PBEsol predicts that cubic SnPb [Fm-3m] has a bulk modulus of 47 GPa.
PBE gives a 2D sheet of copper monoxide a density of states within about 0.4 eV of the Fermi level of 0.476 states/eV per atom.
HSE06@PBE gives trigonal WMoS2Te2 [P3m1] (+4.5% biaxial strain parallel to (0001), zero out-of-plane strain) a calculated smallest direct gap of 1.524 eV.
r2SCAN predicts that CdHg2Zn2S5 [Imm2] has a longest distance from Hg to its first shell of neighbours of 2.565 Å.
PET-MAD-S 1.6+D3(BJ) (machine-learned potential) predicts that trigonal Ga4TeSe3 [P3m1] (-3% equibiaxial strain in (0001)) has a volume of 24.7 Å³ per atom.
PBE gives trigonal HfTiNbN3 [P3m1] (-1.6% equibiaxial strain in (0001)) a lattice constant a of 3.074 Å, a lattice constant c of 7.728 Å, a density of 9.484 g/cm³, a mean distance to the nearest neighbour of 2.173 Å, a shortest distance from N to its first shell of neighbours of 2.117 Å and a longest distance from N to its first shell of neighbours of 2.230 Å.
SevenNet-l3i5+D3(BJ) (machine-learned potential) predicts that vacancy-ordered double perovskite rubidium hexabromostannate(IV) has a volume of 33.8 Å³ per atom.
PBEsol predicts that orthorhombic ZrSi2O6 [C222] (-4.5% biaxial strain parallel to (100), zero out-of-plane strain) has an energy relative to the unstrained cell of 45.74 meV/atom and a mean in-plane stress, positive in tension of -8.871 GPa.
LDA predicts that In2Ga2P3F3 [R3] has a formation energy of -0.89 eV per atom.
PBEsol gives trigonal MoIr [P-3m1] (constrained to the RuIr lattice) a resistivity times mean free path, ρλ (in the basal plane) of 5.419 10⁻¹⁶ Ω m² and a resistivity times mean free path, ρλ (along c) of 9.129 10⁻¹⁶ Ω m².
GFN1-xTB (tight binding) gives 2H-tungsten(IV) sulfide [P6_3/mmc] (remark: doubtful: it relaxed to a cell whose proportions differ from the given one's by over 8%) an elastic constant C33 of 81.93 GPa, an elastic constant C44 of 12.38 GPa and a Poisson's ratio (Hill average) of 0.257.
PBEsol predicts that trigonal LaLu2TiO6 [P3m1] has a density of states within about 0.2 eV of the Fermi level of 0.202 states/eV per atom, a spin polarisation near the Fermi level of 97.98 % and a largest spin moment on one atom of 0.767 μB.
HSE06@PBE predicts that hexagonal boron nitride [P-6m2] has a calculated smallest direct gap of 5.856 eV. In experiments on BN (hexagonal (h-BN), P63/mmc), the smallest direct gap is 6.4 eV (film, 300 K, photocurrent spectroscopy).
r2SCAN gives trigonal Ag2ThN2 [P-3] (pressure: 6 GPa) a calculated band gap of 0.76 eV.
PBE predicts that CsCl-type CsBr [Pm-3m] has a density of 4.183 g/cm³, a mean distance to the nearest neighbour of 3.800 Å, a lattice constant a of 4.388 Å and a mean distance from the Br site to its 8 nearest neighbours of 3.800 Å. Experiment gives CsBr (Pm-3m) a density of 4.44 g/cm³ (cubic) and a = 4.286 Å (CsCl type, 298 K).
PBEsol predicts that InGaAlN3 [Cm] has a calculated band gap of 1.25 eV.